formula & symmetry & case & functional & bulk modulus K [GPa] & experiment \\
\hline
Y$_3$AsO$_6$ & #148 & - & r²SCAN & 148 & - \\
MgAgCd2Te4 & Ama2 & - & r²SCAN & 40 & - \\
Li2Lu2Pd2SiGe & R3m & - & r²SCAN & 105 & - \\
LaWO$_4$ & #65 & - & GGA-PBEsol & 173 & - \\
WMoO$_6$ & #123 & - & GGA-PBEsol & 236 & - \\
Ca2NF & Fd-3m & - & PET-MAD-S 1.6 (machine-learned potential) & 73 & - \\
NiGe4 & P3121 & - & SevenNet-0 (machine-learned potential) & 76 & - \\
MnSi & Pm-3m & - & GGA-PBEsol & 248 & MnSi (P213): bulk modulus 164 GPa \\
Ba$_2$CoOsO$_6$ & #225 & - & SevenNet-0 (machine-learned potential) & 95 & - \\
LaEuTi$_2$O$_6$ & #123 & - & PET-OMat-S (machine-learned potential) & 175 & - \\
FePt$_5$ & #12 & - & PET-OMat-S (machine-learned potential) & 167 & - \\
HgMg$_3$S$_4$ & #160 & - & PET-OMat-S (machine-learned potential) & 53 & - \\
TaV$_6$ & #139 & - & PET-MAD-S 1.6 (machine-learned potential) & 137 & - \\
ZrCoNi$_6$ & #123 & - & EAM (force field) & 163 & - \\
Cd$_3$Mg$_2$STe$_4$ & #8 & - & PET-OMAD-S (machine-learned potential) & 40 & - \\
Ni3Au2Ga2 & C2/m & on the lattice of Pd3Au2Ga2 & GGA-PBEsol & 74 & - \\